Calculations on silver monochloride (Pm-3m) with r²SCAN yield a mean atomic volume of 19.6 A^3/atom. Experimentally, AgCl (Fm-3m) has a volume of 21.33 Å³/atom (diffraction).
Calculations on Ca3Zn6Ga2N8 (P3m1) with r²SCAN yield a mean atomic volume of 12.1 A^3/atom.
Calculations on AgAuS (C2/m) with r2SCAN+rVV10 yield a mean atomic volume of 19.9 A^3/atom.
Calculations on BaPb2Cl6 (P-3m1) with r2SCAN+rVV10 yield a mean atomic volume of 29.4 A^3/atom.
With r2SCAN+U, we obtain for CoBO3 (P6322) (spin-unpolarized) a mean atomic volume of 8.0 A^3/atom.
With HSE, we obtain for RaBaHf2O6 (P4/mmm) a mean atomic volume of 14.8 A^3/atom.
With r2SCAN+rVV10, we obtain for RbTlBr3 (P21/m) a mean atomic volume of 32.8 A^3/atom.
With GGA-PBEsol, we obtain for Rb3K7Cd3O8 (Cm) a mean atomic volume of 20.0 A^3/atom.
Calculations on BaGeOTeSe (P212121) with HSE06+D3 yield a mean atomic volume of 26.1 A^3/atom.
With r²SCAN, we obtain for LiFe2Ni6Ge4 (P6/mmm) a mean atomic volume of 12.6 A^3/atom.
Calculations on Mn2TeO6 (P-31c) with GGA-PBE yield a mean atomic volume of 11.3 A^3/atom.
With r²SCAN, we obtain for FeAsSe (P21/c) a mean atomic volume of 15.7 A^3/atom.
With r2SCAN+rVV10, we obtain for In2SnTe2 (R-3m) a mean atomic volume of 31.0 A^3/atom.
Calculations on FeWN2 (P63/mmc) with GGA-PBE yield a mean atomic volume of 9.8 A^3/atom.
With r²SCAN, we obtain for chalcostibite copper antimony disulphide a mean atomic volume of 21.0 A^3/atom. Measurements on CuSbS2 (Pnma) find a volume of 20.70 Å³/atom (diffraction).
Calculations on Li4FeO5 (P-1) with r2SCAN+U yield a mean atomic volume of 8.3 A^3/atom.